Simulation summary

| compound | symmetry | system | method | remark | calculated smallest direct gap [eV] | experiment |
|---|---|---|---|---|---|---|
| half-Heusler HfPtGe | F-43m | - | HSE06@PBE | - | 2.018 | - |
| KInTe2 | I4/mcm | (101) surface, 11.4 Å film | HSE06@PBE | - | 2.110 | - |
| orthorhombic Ga5As4Sb | Imm2 | - | PBEsol | doubtful: the gap is so narrow that the bands may be crossed or inverted | 0.049 | - |
| low cristobalite (SiO2) | - | (001)-oriented surface, t_film = 10.7 Å | HSEsol | - | 5.375 | bulk SiO2 (P42/mnm): optical gap = 8.75 eV (single crystal, 290 K, optical absorption threshold) |
| Na2S | Pnma | (001) surface, 4.2 Å film | PBE | - | 1.685 | - |
| orthorhombic WMoSe4 | Pmmn | - | LDA | - | 1.028 | WMoSe4 (alloy, P63/mmc): smallest direct gap = 1.56 eV (optical absorption at room temperature) |
| SrCa2F6 | - | (110) thin film, around 10 Å thick, {111} surface in the parent cubic setting, substitutional Cl on the outermost F sites | PBE | - | 5.485 | - |
| hexagonal Ga2SeS | P6_3mc | nanosheet, 2-layer-thick film | HSE06@PBE | - | 2.668 | - |
| zinc-blende GaP | F-43m | (110) surface, 5.8 Å film | PBE0@PBE | - | 2.291 | bulk GaP (F-43m): smallest direct gap = 2.78 eV (298 K, at zone centre) |
| (100)-oriented orthorhombic AlGa2N3 surface | Imm2 | t_film = 7.9 Å | PBE | - | 1.982 | AlGa2N3 (alloy, P63mc): band gap = 4.09 eV (film, photoluminescence peak) |
| Tl3AsSe3 | R3m | (11-20) surface, 14.7 Å film | HSE06@PBE | - | 1.334 | bulk Tl3AsSe3 (R3m): band gap = 1.3 eV |
| Al5P3As2 | R3m | (11-20) surface, 4.0 Å film | HSE06 | - | 2.954 | - |
| CuInO2 | R3m | (11-20) surface, 3.5 Å film | PBE | - | 1.045 | - |
| zinc blende BN | - | - | LDA | - | 8.661 | BN (hexagonal (layered), P63/mmc): smallest direct gap = 6.42 eV (film, 300 K, photocurrent excitation spectroscopy) |
| alpha-quartz GeO2 | P3221 | - | HSE06@PBE | - | 5.329 | band gap = 6.6 eV (hexagonal, quartz type) |
| monoclinic AlCl3 | C2/m | nanosheet, 1L | HSE06@PBE | - | 7.038 | - |